Tb2MgIr2 [C2/c] / DFT (r2SCAN) / mean atomic volume 21 Å³/atom
tetragonal Hf3Tc2Au [P4/mmm] / DFT (r2SCAN) / mean atomic volume 18 Å³/atom
ι-Ce7O12 / DFT (r2SCAN) / mean atomic volume 16 Å³/atom [experiment: volume = 15.64 Å³/atom (diffraction)]
Ag2CdSiO4 [I-4] / r²SCANh / mean atomic volume 13 Å³/atom
Sr2RhZn [P21/m] / DFT (r2SCAN) / mean atomic volume 28 Å³/atom
tetragonal PbGe3 [P-4m2] / r²SCAN+rVV10 / mean atomic volume 27 Å³/atom
orthorhombic Ca7Pt24GeO48 [Cmmm] / DFT (PBEsol) / mean atomic volume 12 Å³/atom
Nd2InTe [Cmcm] / DFT (r2SCAN) / mean atomic volume 32 Å³/atom
monoclinic AgCd2GaSe4 [Cm] / HSE06+D3 / mean atomic volume 26 Å³/atom
hexagonal Cs2Pt [P63/mmc] / DFT (r2SCAN) / mean atomic volume 38 Å³/atom
triclinic Ag2CdSnTe3S [P1] / r²SCAN+rVV10 / mean atomic volume 31 Å³/atom
tetragonal VMo2O6 [P42/mnm] / r²SCAN+rVV10 / mean atomic volume 11 Å³/atom
GaV2O5 [P-1] / r²SCAN+U / mean atomic volume 10 Å³/atom
alpha-Ta3P / DFT (r2SCAN) / mean atomic volume 16 Å³/atom [experiment: volume = 16.15 Å³/atom (diffraction)]
hexagonal V5Ge3 [P63/mcm] / r²SCAN+rVV10 / mean atomic volume 14 Å³/atom [experiment: volume = 14.23 Å³/atom (diffraction)]
trigonal CaZn2N2 [P-3m1] / HSE06+D3 / mean atomic volume 12 Å³/atom